Calculated properties

In experiments on Y2Si2O7 (P-1), a = 6.587, b = 6.639, c = 12.032 Å (X-ray powder diffraction, on the paper's own axes). In experiments on unstrained Y2Si2O7 (α, P-1), the density is 4.18 g/cm³ (theoretical (X-ray) density).
Task: estimate the DFT-r2SCAN result for α-Y₂Si₂O₇ (+0.5% uniaxial strain along [001]).
Answer: unit-cell edge length a 6.594 Å, unit cell dimension b 6.633 Å, length of lattice vector c 12.09 Å, ρ 4.361 g/cm³, average nearest-neighbor distance ⟨dNN⟩ 1.733 Å and shortest bond length from Y to its first coordination sphere 2.189 Å

Q: What does DFT-PBEsol give for Sr₂Sc₂O₅ (P4/mmm) (-3% uniaxial strain along [100]) (remark: doubtful)?
A: The orientationally averaged effective hole mass (harmonic average) is 1.138 m0.

Q: What does TASK give for KCaHgSb (P4̄3m) (on the lattice of KBaHgSb) (remark: doubtful)?
A: The orientationally averaged effective hole mass (harmonic average) is 1.320 m0.

Task: estimate the DFT-PBEsol result for ordered Tl₂Cd₀.₅Hg₀.₅S₂ (P2/m).
Answer: electron effective mass 0.30 m0

Q: What does DFT-PBEsol give for MgRePd₆ (I4mm)?
A: The atomic volume is 15 A^3/atom.

Q: What does DFT-r2SCAN give for In₂Ga₂N₃As (Pm)?
A: The DOS within ~0.2 eV of EF is 0.101 states/eV per atom.

Q: What does DFT-r2SCAN give for Rb2TaSBr5 (I4mm)?
A: The formation energy from the elements is -1.6 eV atom⁻¹.

Q: What does DFT-HSE06 give for ordered RbCdP₀.₅As₀.₅ (P3m1) (on the lattice of Rb2Ge2PAs)?
A: The theoretical band gap is 0.0 eV.

Task: estimate the DFT-PBEsol result for ZnZrF6 (R-3) (remark: doubtful: the cell is unstable against strain in DFT).
Answer: single-crystal elastic constant C11 24.33 GPa, single-crystal elastic constant C12 -32.61 GPa, single-crystal elastic constant C13 -9.69 GPa, single-crystal elastic constant C33 35.32 GPa and single-crystal elastic constant C44 -10.48 GPa

Task: estimate the PET-OMat-S (machine-learned potential) result for BaZnBiSb (I4/mmm).
Answer: bulk modulus B 33 GPa

Task: estimate the DFT-r2SCAN result for Cs2KVBr6 (Fm-3m) (spins alternating (001) planes).
Answer: magnetic moment per atom 0.0 μ_B/atom

Q: What does DFT-r2SCAN give for V₄MnMo₃ (P4/mmm) (P4/mmm order with 50% unlike pairs)?
A: The DOS within ~0.4 eV of EF is 0.679 states/eV per atom and the total energy with respect to the Im3̄m-ordered phase is -3.006 meV per atom.